Q: What does r2SCAN give for MnFePd3Ni3 [C2/m]?
A: The calculated band gap is 0.00 eV.

Task: estimate the SevenNet-0 (machine-learned potential) result for MoRu2CrN4 [#164].
Answer: volume 9.5 Å³/atom

Q: What does r2SCAN give for tetragonal pentamolybdenum trisilicide [#140] (P = 6 GPa)?
A: The change in volume is -2.210 %.

Q: What does r2SCAN give for IrAuS4 [P2/m]?
A: The elastic Debye temperature is 316.6 K.

Q: What does HISS give for SnTaSe2 [#194]?
A: The elastic constant C33 is 174.6 GPa, the elastic constant C44 is 10.79 GPa and the Poisson's ratio (Hill average) is 0.308.

Q: What does LDA give for C1b MnNiSb (biaxially strained by +2.25% in the (001) plane)?
A: The net magnetic moment is 1.33 μB/atom.
Measurements on unstrained MnNiSb (C1_b half-Heusler, F-43m) find a saturation moment per atom of 1.33 μB.

Q: What does EAM (force field) give for NiAu4 [#139]?
A: The lowest optical phonon at the zone centre (negative if imaginary) is 52.94 cm⁻¹.

Task: estimate the HSE06 result for Mo2W3Nb3 [#35].
Answer: formation energy -0.05 eV/atom

Q: What does HSE06 give for Mg6SeS2Te3 [#157] (biaxially strained by +0.5% in the (0001) plane)?
A: The lattice constant a is 7.521 Å, the lattice constant c is 6.993 Å, the density is 3.256 g/cm³, the mean distance to the nearest neighbour is 2.561 Å, the shortest distance from Te to its first shell of neighbours is 2.729 Å and the longest distance from Te to its first shell of neighbours is 2.805 Å.

Task: estimate the HSEsol result for Bi4Sc5S [#139].
Answer: volume 24.4 Å³/atom

Q: What does r2SCAN give for Pt3Al [Pmmn]?
A: The volume is 14.9 Å³/atom.

Q: What does PET-OMat-S (machine-learned potential) give for LaPt2Ni [P4/mmm]?
A: The bulk modulus is 132 GPa.

Q: What does r2SCAN+D3(BJ) give for 2H-niobium(IV) selenide ([1-100] axis strained uniaxially by +1.5%)?
A: The mean transverse strain is -0.370 %.

Q: What does HSE06 give for ordered Sc0.2In0.4Al0.2Ga0.2N [#8]?
A: The calculated smallest direct gap is 2.454 eV.

Q: What does SevenNet-0 (machine-learned potential) give for Ba2Sr2Se3Te [Pmmm] (+2% biaxial strain in the (001) plane)?
A: The volume is 36.9 Å³/atom.

Q: What does PET-OMat-S (machine-learned potential) give for chromium ditelluride [#58] (remark: not the ground state)?
A: The volume is 24.7 Å³/atom.

Task: estimate the PBE0 result for germanium(IV) selenide [#14].
Answer: calculated smallest direct gap 3.433 eV

Task: estimate the RPA@r2SCAN result for GaCd2NaO4 [#121] (remark: doubtful: it includes the strain energy of another functional's geometry).
Answer: formation energy -1.65 eV/atom

Task: estimate the r2SCAN result for AgCuSc2O4 [#187].
Answer: mean electron effective mass 0.85 m_e

Q: What does r2SCAN give for AlGaBAs2P [#1] (ordered P1 structure with 50% unlike-atom pairs)?
A: The formation energy is -0.26 eV/atom.

Task: estimate the HSE06 result for Ag2GeS3 [Cc] (-3% biaxial strain in the (001) plane).
Answer: calculated smallest direct gap 1.291 eV
Experiment gives unstrained Ag2GeS3 (Cmc21) a smallest direct gap of 2.13 eV (powder, UV-vis diffuse reflectance).

Q: What does RPA@r2SCAN give for ordered In0.5Ga0.5P [#156]?
A: The formation energy is -0.37 eV/atom.

Task: estimate the r2SCAN result for bronze-phase titanium(IV) oxide.
Answer: calculated smallest direct gap 3.391 eV
In the lab, TiO2 (anatase, I41/amd) shows a smallest direct gap of 3.5 eV.

Q: What does MS0 give for AuCa2O2Cl [#166] (biaxially strained by -2% in the (0001) plane)?
A: The calculated smallest direct gap is 3.155 eV.